DFT results

1. AuBrF in C2/m, monoclinic: r2SCAN volume per atom 23 A^3/atom
2. BaInGe in P6_3/mmc, hexagonal: r2SCAN volume per atom 32 A^3/atom
3. CsUF6 in R-3, rhombohedral: r2SCAN volume per atom 19 A^3/atom; vs lab value: volume 19.58 Å³/atom (diffraction)
4. Pb2ZrTiO6 in I4mm, tetragonal: r²SCAN+rVV10 volume per atom 13 A^3/atom
5. Ruddlesden–Popper Cs3Pb2Br7: r²SCAN+rVV10 volume per atom 42 A^3/atom
6. BiTeBr in P2_1/m, monoclinic: r²SCAN+D4 volume per atom 36 A^3/atom
7. LuCo3B2 in P6/mmm, hexagonal: PBE volume per atom 11 A^3/atom; vs lab value: volume 10.77 Å³/atom (diffraction)
8. ThZnSnO in P4/nmm, tetragonal: r2SCAN volume per atom 20 A^3/atom